First-principles data

We ran DFT (PBEsol) on monoclinic GaAlO3 in C2/m and found that its volume per atom is 10 A^3/atom. We ran SevenNet-l3i5 (machine-learned potential) on Sn4PbSe5 in I4/mmm, tetragonal and found that its volume per atom is 28 A^3/atom. When Cr4CdMgSe8 in F-43m, cubic is calculated with DFT (PBEsol), the volume per atom is 22 A^3/atom. We ran DFT (PBE) on Mg2Ge2AsP3 in C2, monoclinic and found that its volume per atom is 23 A^3/atom. When BiSbTe3 in R3m, rhombohedral is calculated with DFT-LDA, the volume per atom is 32 A^3/atom. When η-Sn4Au in Ccce, orthorhombic is calculated with DFT (PBE), the volume per atom is 26 A^3/atom. In the lab, Sn4Au (Aea2) shows a volume of 24.84 Å³/atom (diffraction). When alpha-PbO2-type GeO2 is calculated with rigid-ion Morse (force field), the volume per atom is 9 A^3/atom. Experimentally, GeO2 (P42/mnm) has a volume of 9.26 Å³/atom (diffraction). We ran PET-MAD-S 1.6+D3(BJ) (machine-learned potential) on RbSb2S4 in P-1, triclinic (remark: doubtful: it relaxed to a cell whose proportions differ from the given one's by over 8%) and found that its volume per atom is 27 A^3/atom. We ran DFT (r2SCAN) on Cs6OBr3Cl in R-3c and found that its volume per atom is 43 A^3/atom. When Cu2Co in C2/m, monoclinic is calculated with PET-OMat-S (machine-learned potential), the volume per atom is 11 A^3/atom. We ran DFT (r2SCAN) on CuAg3O2 in R-3m and found that its volume per atom is 17 A^3/atom. When Ni3CoGeSi3 in Imm2, orthorhombic is calculated with MACE-MPA-0 (machine-learned potential), the volume per atom is 12 A^3/atom. When TiGe3O8 in Imm2 is calculated with DFT-LDA, the volume per atom is 11 A^3/atom. We ran DFT (PBEsol) on Sr3BaCl8 in Pm-3m, cubic and found that its volume per atom is 29 A^3/atom. When WTeMoO9 in P3m1, trigonal is calculated with DFT (PBEsol), the volume per atom is 14 A^3/atom. When YLaGeI2 in R3m, rhombohedral is calculated with MACE-MPA-0+D3(BJ) (machine-learned potential), the volume per atom is 34 A^3/atom. When Sn3Si2GeO12 in P2 is calculated with DFT (PBE), the volume per atom is 15 A^3/atom. We ran Stillinger-Weber (force field) on ZnCdS2 in R3m, rhombohedral and found that its volume per atom is 22 A^3/atom. We ran vdW-DF2 on wurtzite ZnS in P63mc and found that its volume per atom is 22 A^3/atom. In the lab, it shows a volume of 19.81 Å³/atom (diffraction). When Al7Cu in Pmmm, orthorhombic is calculated with DFT (PBEsol), the volume per atom is 15 A^3/atom. We ran BLYP on TaPb2FeO6 in Fm-3m, cubic and found that its volume per atom is 14 A^3/atom. When NbTaK2O6 in Imm2, orthorhombic is calculated with PET-MAD-S 1.6 (machine-learned potential), the volume per atom is 13 A^3/atom. We ran DFT (PBEsol) on Al3In3P4As2 in Cm and found that its volume per atom is 24 A^3/atom. When AlGaTeSe in Pm is calculated with PBE+D3(BJ), the volume per atom is 27 A^3/atom. We ran DFT (PBE) on InAgTe2 in Fdd2, orthorhombic and found that its volume per atom is 35 A^3/atom. Experimentally, InAgTe2 (I-42d) has a volume of 33.02 Å³/atom (diffraction). We ran PET-OMat-S+D3(BJ) (machine-learned potential) on 3R-WS2 in R3m and found that its volume per atom is 18 A^3/atom. Experiment gives it a volume of 17.74 Å³/atom (diffraction). We ran EAM (force field) on Al7Ni in P-6m2, hexagonal (remark: doubtful: it relaxed to a cell whose proportions differ from the given one's by over 8%) and found that its volume per atom is 16 A^3/atom. When Cs2GeCS in P-6m2 is calculated with PET-OMAD-S (machine-learned potential), the volume per atom is 25 A^3/atom. We ran PET-MAD-S 1.6 (machine-learned potential) on Al3PbSr2Ge3H3 in R3, rhombohedral and found that its volume per atom is 20 A^3/atom. We ran PET-OMAD-S+D3(BJ) (machine-learned potential) on HgZnTe2 in R3m, rhombohedral and found that its volume per atom is 30 A^3/atom. We ran rVV10 on BiSb5Se3Te6 in Cm and found that its volume per atom is 32 A^3/atom. We ran DFT (PBEsol) on NbTi2TaO8 in Pmmm, orthorhombic (remark: doubtful) and found that its volume per atom is 11 A^3/atom.